{"compound": "GeSnO2", "space_group": "P4mm", "system": "P = 2 GPa", "method": "PBE+D3(BJ)", "lattice constant a [Å]": 3.690, "unit-cell edge length c [Å]": 4.409, "mass per unit volume [g/cc]": 6.180, "nearest-neighbor distance averaged over all atoms [Å]": 2.121, "⟨d⟩ from the Ge site to its 4 NNs [Å]": 2.090}
{"compound": "TiNb2Mo3N6", "space_group": "P3m1", "method": "r2SCAN", "lattice constant a [Å]": 2.884, "unit-cell edge length c [Å]": 17.04, "mass per unit volume [g/cc]": 8.195, "nearest-neighbor distance averaged over all atoms [Å]": 2.174, "shortest center-to-vertex distance in the Ti coordination polyhedron [Å]": 2.118, "longest center-to-vertex distance in the Ti coordination polyhedron [Å]": 2.141}
{"compound": "MgCdZn2S4", "space_group": "P3m1", "system": "+2% biaxial strain in the (0001) plane", "method": "r2SCAN", "lattice constant a [Å]": 4.015, "unit-cell edge length c [Å]": 12.78, "mass per unit volume [g/cc]": 3.685, "nearest-neighbor distance averaged over all atoms [Å]": 2.390, "shortest center-to-vertex distance in the Zn coordination polyhedron [Å]": 2.333, "longest center-to-vertex distance in the Zn coordination polyhedron [Å]": 2.419}
{"compound": "InAlPAs", "space_group": "R3m", "method": "PBE", "lattice constant a [Å]": 4.116, "unit-cell edge length c [Å]": 20.32, "mass per unit volume [g/cc]": 4.139, "nearest-neighbor distance averaged over all atoms [Å]": 2.497, "shortest center-to-vertex distance in the P coordination polyhedron [Å]": 2.474, "longest center-to-vertex distance in the P coordination polyhedron [Å]": 2.579}
{"compound": "SnGeSi4N8", "space_group": "Pm", "system": "-1.2% uniaxial deformation along [100]", "method": "PBE", "lattice constant a [Å]": 7.791, "lattice parameter b [Å]": 3.040, "unit-cell edge length c [Å]": 7.968, "mass per unit volume [g/cc]": 4.175, "nearest-neighbor distance averaged over all atoms [Å]": 1.769, "shortest center-to-vertex distance in the Sn coordination polyhedron [Å]": 1.958}
{"compound": "Ag2CuSn", "space_group": "P2_1/m", "system": "(100) biaxial strain, ε = +1.5%", "method": "LDA", "lattice constant a [Å]": 4.749, "lattice parameter b [Å]": 4.554, "unit-cell edge length c [Å]": 6.073, "mass per unit volume [g/cc]": 10.06, "nearest-neighbor distance averaged over all atoms [Å]": 2.707, "shortest center-to-vertex distance in the Ag coordination polyhedron [Å]": 2.671}
{"compound": "Si5C4Ge", "space_group": "P3m1", "system": "at 16 GPa", "method": "PBEsol", "remark": "doubtful: the cell's symmetry or starting geometry may have kept it from a lower structure", "lattice constant a [Å]": 3.013, "unit-cell edge length c [Å]": 13.84, "mass per unit volume [g/cc]": 3.985, "nearest-neighbor distance averaged over all atoms [Å]": 1.893, "shortest center-to-vertex distance in the C coordination polyhedron [Å]": 1.833, "longest center-to-vertex distance in the C coordination polyhedron [Å]": 1.864}
{"compound": "SrPbTi2O6", "space_group": "Pmm2", "method": "r2SCAN", "lattice constant a [Å]": 3.895, "lattice parameter b [Å]": 7.807, "unit-cell edge length c [Å]": 4.067, "mass per unit volume [g/cc]": 6.532, "nearest-neighbor distance averaged over all atoms [Å]": 2.018, "shortest center-to-vertex distance in the O coordination polyhedron [Å]": 1.796}
{"compound": "CaFe2B2O7", "space_group": "R-3c", "method": "PBE+U", "lattice constant a [Å]": 5.000, "unit-cell edge length c [Å]": 48.56}
{"compound": "SiGe2N4", "space_group": "I-42d", "method": "PBEsol", "lattice constant a [Å]": 6.731, "unit-cell edge length c [Å]": 6.613, "mass per unit volume [g/cc]": 5.085, "nearest-neighbor distance averaged over all atoms [Å]": 1.773, "shortest center-to-vertex distance in the N coordination polyhedron [Å]": 1.744, "longest center-to-vertex distance in the N coordination polyhedron [Å]": 1.849}
{"compound": "AgV5O8", "space_group": "Pmna", "method": "PBE+U", "lattice constant a [Å]": 6.231, "lattice parameter b [Å]": 6.221, "unit-cell edge length c [Å]": 8.565}
{"compound": "ScAl3O6", "space_group": "R3", "system": "+1.2% uniaxial strain along [0001]", "method": "PBEsol", "lattice constant a [Å]": 4.906, "unit-cell edge length c [Å]": 13.38, "mass per unit volume [g/cc]": 3.963, "nearest-neighbor distance averaged over all atoms [Å]": 1.889, "shortest center-to-vertex distance in the Al coordination polyhedron [Å]": 1.863, "longest center-to-vertex distance in the Al coordination polyhedron [Å]": 2.010}
{"compound": "TaWNi6", "space_group": "P-6m2", "system": "-1.6% biaxial strain in the (0001) plane", "method": "r2SCAN", "lattice constant a [Å]": 4.974, "unit-cell edge length c [Å]": 4.320, "mass per unit volume [g/cc]": 12.86, "nearest-neighbor distance averaged over all atoms [Å]": 2.466, "shortest center-to-vertex distance in the Ni coordination polyhedron [Å]": 2.437, "longest center-to-vertex distance in the Ni coordination polyhedron [Å]": 2.610}
{"compound": "AuCuSn2", "space_group": "P-3m1", "system": "+1.5% uniaxial deformation along [1-100]", "method": "PBEsol", "lattice constant a [Å]": 4.268, "unit-cell edge length c [Å]": 5.226, "mass per unit volume [g/cc]": 10.16, "nearest-neighbor distance averaged over all atoms [Å]": 2.666, "shortest center-to-vertex distance in the Cu coordination polyhedron [Å]": 2.613, "longest center-to-vertex distance in the Cu coordination polyhedron [Å]": 2.732, "expt.": "unstrained AuCuSn2 (P-3m1): a = 4.26, c = 5.269 Å (single crystal, X-ray diffraction)"}
{"compound": "GaAl2N3", "space_group": "P3m1", "system": "(0001) biaxial strain, ε = -2%", "method": "PBE", "lattice constant a [Å]": 3.095, "unit-cell edge length c [Å]": 15.44, "mass per unit volume [g/cc]": 4.296, "nearest-neighbor distance averaged over all atoms [Å]": 1.899, "shortest center-to-vertex distance in the Ga coordination polyhedron [Å]": 1.919, "longest center-to-vertex distance in the Ga coordination polyhedron [Å]": 1.979}
{"compound": "KFeCl3", "space_group": "Pnma", "system": "(010) biaxial strain, ε = +1.5%", "method": "PBEsol", "lattice constant a [Å]": 8.712, "lattice parameter b [Å]": 3.629, "unit-cell edge length c [Å]": 14.40, "mass per unit volume [g/cc]": 2.937, "nearest-neighbor distance averaged over all atoms [Å]": 2.560, "shortest center-to-vertex distance in the K coordination polyhedron [Å]": 3.144, "expt.": "KFeCl3 (Pnma): a = 8.712, b = 3.845, c = 14.15 Å (diffraction, on the paper's own axes)"}